Lattice constant c: theory against experiment

K3SmGa3B12S12I (P6322): calculated: PBE0 9.333 Å; DFT (LDA) 9.037 Å; DFT (r2SCAN) 9.311 Å | measured: 9.318 Å (293 K, diffraction)
NaAlSi (P4/nmm): calculated: DFT (r2SCAN) 7.308 Å; DFT-PBE 7.348 Å; DFT-PBEsol 7.297 Å | measured: 7.363 Å (anti-PbFCl type, single crystal, single-crystal XRD)
Y2Fe17 (R-3m): calculated: DFT-PBEsol 12.09 Å | measured: 12.41 Å (Th2Zn17 type)
alpha-ThSi2: calculated: DFT (r2SCAN) 14.37 Å | measured: 14.346 Å (α, ThSi2 type); 14.374 Å (tetragonal); 14.375 Å (ThSi2 type, high-temperature form); 14.35 Å (ThSi2 type)
Sm2Ti2O5S2 (I4/mmm): calculated: DFT (LDA) 22.64 Å; DFT-PBE 23.22 Å; PBE0 23.07 Å | measured: 22.964 Å (diffraction)
BaRh2B2 (I4/mmm): calculated: DFT-PBE 11.44 Å; DFT (r2SCAN) 11.43 Å | measured: 11.25 Å
TbSF (P4/nmm): calculated: DFT-PBEsol 6.811 Å | measured: 6.84 Å (PbFCl type, X-ray powder diffraction); 6.839 Å (single crystal, 293 K, single-crystal X-ray diffraction)
YCo3B2 (P6/mmm): calculated: DFT (r2SCAN) 2.956 Å; DFT-PBEsol 2.978 Å; DFT-PBE 3.009 Å | measured: 3.037 Å (polycrystal, powder XRD); 3.025 Å (X-ray diffraction)
CeH3O3 (P63/m): calculated: DFT-PBE 3.757 Å | measured: 3.82 Å (hexagonal)
C14 Laves phase Mg2Cu3Si: calculated: DFT (r2SCAN) 7.812 Å | measured: 7.889 Å (MgZn2 type (C14), low-temperature phase)
BaAg2As2 (I4/mmm): calculated: DFT-PBE 11.42 Å; DFT (r2SCAN) 11.26 Å; DFT-PBEsol 11.24 Å | measured: 10.867 Å (single crystal, 295 K, single-crystal and powder X-ray diffraction)
α-TcCl3: calculated: r2SCAN+D3(BJ) 20.47 Å | measured: 20.12 Å (140 K, diffraction)